r²SCAN gives AgMnTiS4 (Imma) a density of states N(E) averaged over approximately E_F ± 0.4 eV of 0.247 states/eV per atom and a maximum site-projected spin moment of 3.807 μ_B.

PET-MAD-S 1.6 (machine-learned potential) predicts that Ta4Pt5Pd (P4/mmm) has a lowest Γ-point phonon frequency excluding acoustic modes (imaginary reported as negative) of 36.55 cm⁻¹.

HSE06 gives Ga1 In2 N6 Sc3 (Pm, no. 6) an electron effective mass m* of 0.26 m_e.

PBEsol gives Be1 Cd3 S1 Se3 (P3m1, no. 156) (remark: doubtful) an ε(0) of 12.5.

TASK predicts that C2H3HgClN (P21/m) has a calculated band gap E_g of 0.00 eV.

r²SCAN predicts that Cd1 Mg3 S3 Se3 Zn2 (Cm, no. 8) has an enthalpy of formation of -1.20 eV atom⁻¹.

r²SCAN gives calcite-type indium borate a unit-cell edge length a of 4.850 Å, a lattice parameter c of 15.51 Å, a mass density of 5.473 g/cm³, a mean nearest-neighbor separation of 1.538 Å, a minimum first-shell distance around In of 2.174 Å and a longest center-to-vertex distance in the In coordination polyhedron of 2.174 Å. Experimentally, it has a = 4.823, c = 15.456 Å (calcite type).

MS0 predicts that GdAgSe2 (I41md) (at 1.5 GPa) has a maximum site-projected spin moment of 6.829 μ_B.

HSE06 predicts that Sc2Pt6B (Fm-3m) has an enthalpy of formation of -1.13 eV atom⁻¹.

r²SCAN predicts that FeP4 (C2221) (remark: doubtful) has a hole eff. mass (directional harmonic avg.) of 0.865 m_e.

PET-OMAD-S (machine-learned potential) gives Al2 In2 S3 Se1 (C2/m, no. 12) a cell volume per atom of 25.9 Å³ per atom.

PET-OMat-S+D3(BJ) (machine-learned potential) gives CuSiO3 (Pmma) (-0.8% biaxial strain in the (001) plane) (remark: not the ground state) a cell volume per atom of 11.5 Å³ per atom. In the lab, unstrained CuSiO3 (R-3) shows a volume of 15.50 Å³/atom (diffraction).

rVV10 gives C₇H₉N (C2/c, no. 15) a lowest Γ-point phonon frequency excluding acoustic modes (imaginary reported as negative) of 48.41 cm⁻¹.

r²SCAN gives Pd3 Si4 (C2/m, no. 12) (+3% (100) biaxial strain) an average in-plane stress (σ_xx + σ_yy)/2 (tensile > 0) of 6.483 GPa.

TM predicts that SrCa5Pt3Li3 (Cm) (at 1 GPa) has a calculated band gap E_g of 0.00 eV.

PBEsol predicts that Cs1 F6 Mn1 V1 (P3̄1m, no. 162) has a density of states N(E) averaged over approximately E_F ± 0.4 eV of 0.501 states/eV per atom, a near-E_F spin polarization of 100 %, a maximum site-projected spin moment of 4.228 μ_B and a relative energy E_rel (reference: P312 ordering) of 39.49 meV atom⁻¹.